{"compound": "cubic mercury(II) telluride", "space_group": "F4̄3m, No. 216", "system": "-1.2% (001) biaxial strain", "method": "r2SCAN", "volume [Å3/atom]": 35.3, "measured": "unstrained HgTe (F-43m): volume = 33.50 Å³/atom (diffraction)"}
{"compound": "Ag₃Pd₅", "space_group": "Cmmm, No. 65", "system": "-0.8% [010] uniaxial strain", "method": "HISS", "volume [Å3/atom]": 15.9}
{"compound": "hexagonal close-packed aluminium", "system": "+1.6% [0001] uniaxial strain", "method": "MS2", "volume [Å3/atom]": 16.5, "measured": "unstrained Al (Fm-3m): volume = 16.41 Å³/atom (diffraction)"}
{"compound": "wurtzite Si₀.₅Ge₀.₅", "space_group": "P6₃mc, No. 186", "system": "-1.2% (0001) biaxial strain", "method": "PBEsol", "volume [Å3/atom]": 20.8}
{"compound": "B₄N₂PAs", "space_group": "R3m, No. 160", "system": "+1.6% [112̄0] uniaxial strain", "method": "HSE06", "volume [Å3/atom]": 9.2}
{"compound": "B₃PAsSb", "space_group": "Cm, No. 8", "method": "r2SCAN", "volume [Å3/atom]": 14.3}
{"compound": "AgCs₄I₃", "space_group": "Cmmm, No. 65", "system": "external pressure of 2 GPa", "method": "r2SCAN", "volume [Å3/atom]": 49.8}
{"compound": "hexagonal close-packed titanium", "method": "GFN1-xTB (tight binding)", "volume [Å3/atom]": 18.2, "measured": "volume = 17.66 Å³/atom (diffraction)"}